Computed values

compound  symmetry  case  experimental value  method  remark  volume [A^3/atom]
TiNiGe  P-62m  -  -  PET-OMat-S (machine-learned potential)  -  14.0
C5 Hf3 In2 N1 Y1  P1, no. 1  -  -  DFT (PBEsol)  -  13.3
Al2 Cu4 Y1  I4/mmm, no. 139  biaxial ε∥ = -1.2%, (001) plane  -  r2SCAN meta-GGA  -  14.5
Al5 Mo1  R32, no. 155  -  Al5 Mo1 (R-3c): volume = 15.47 Å³/atom (diffraction)  TM  -  15.0
Cd2 Se1 Te3 Zn2  Fmm2, no. 42  Fmm2 ordering  -  r2SCAN meta-GGA  -  30.2
Bi1 La1 O6 Sr1 Zr1  R3, no. 146  -  -  vdW-DF2  -  17.1
Au4 V1  C2/m, no. 12  biaxial ε∥ = +1%, (100) plane  -  MACE-MPA-0 (machine-learned potential)  -  17.4
Bi3 In4 Sb1 Sn4  P-43m, no. 215  at 0.5 gigapascals  -  r2SCAN meta-GGA  -  32.9
La2Ir3CuGa4  P-4m2  +1% biaxial strain in the (110) plane  -  DFT (PBEsol)  -  18.5
Hf3 Ni1 Pt1 Zr3  R3, no. 146  -  -  r2SCAN meta-GGA  -  19.5
Co1 Fe3 Mn1 Pd1  P3m1, no. 156  at 20 gigapascals  -  HSE06 hybrid DFT  -  12.0
Ag3 Se4 Te1  Cmmm, no. 65  -1% uniaxial strain parallel to [001]  -  DFT (PBEsol)  -  21.2
Ba1 O8 Sc4 Sr1  P-31m, no. 162  -  -  rigid-ion Morse (force field)  -  17.4
AgCu2S2O10  C2/m  -  -  r2SCAN meta-GGA  doubtful: a label or description may not fit the structure that was computed  12.0
HfPtGe  Pnma  -  -  PET-MAD-S 1.6 (machine-learned potential)  -  16.8
Al2 O9 Sr3 Ti1  P-3m1, no. 164  +3% uniaxial strain parallel to [0001]  -  r2SCAN meta-GGA  -  11.5